Calculated properties

Ge [P43212] (+3% biaxial strain in the (001) plane) was studied in GGA-PBEsol, where its volume equals 21.3 Å³/atom. As measured, unstrained Ge (P43212) has a volume of 20.45 Å³/atom (diffraction).
ScYCSe [P6_3mc, No. 186] was studied in mBEEF, where its volume equals 18.5 Å³/atom.
Within r²SCAN, AlVO4 (aluminum vanadium oxide) [F-43m, No. 216] (-2% biaxial strain parallel to (001)) is found to have a volume of 20.7 Å³/atom.
LaGaO3 (lanthanum gallium oxide) [P6_3/mmc, No. 194] was studied in r²SCAN+D3(BJ), where its volume equals 14.1 Å³/atom. When LaGaO3 (Pnma) is measured, the volume is 11.78 Å³/atom (diffraction).
Cd2AsI [I-42d, No. 122] was studied in HSE, where its volume equals 34.4 Å³/atom.
Li2RbSbBr6 [R-3, No. 148] (-0.8% biaxial strain parallel to (0001)) was studied in vdW-DF-cx, where its volume equals 32.0 Å³/atom.
Ti2Se [P63/mmc] was studied in WC, where its volume equals 17.0 Å³/atom. Experimentally, Ti2Se (Pnnm) has a volume of 16.46 Å³/atom (diffraction).
BeCd2Se3 (beryllium cadmium selenide) [P3m1, No. 156] was studied in r²SCAN, where its volume equals 24.8 Å³/atom.
CaSrSi [F-43m] was studied in r²SCAN, where its volume equals 33.9 Å³/atom. In the lab, CaSrSi (Pnma) shows a volume of 30.63 Å³/atom (diffraction).
Within SCAN, SnMg4SiO8 [F-43m, No. 216] is found to have a volume of 10.3 Å³/atom.
Within MACE-MPA-0 (machine-learned potential), VYOSe2 [C2/m, No. 12] (at 10 GPa) is found to have a volume of 16.9 Å³/atom.
Within r²SCAN, BeZnO2 (beryllium zinc oxide) [I-42d, No. 122] (+1% biaxial strain parallel to (100)) is found to have a volume of 9.1 Å³/atom.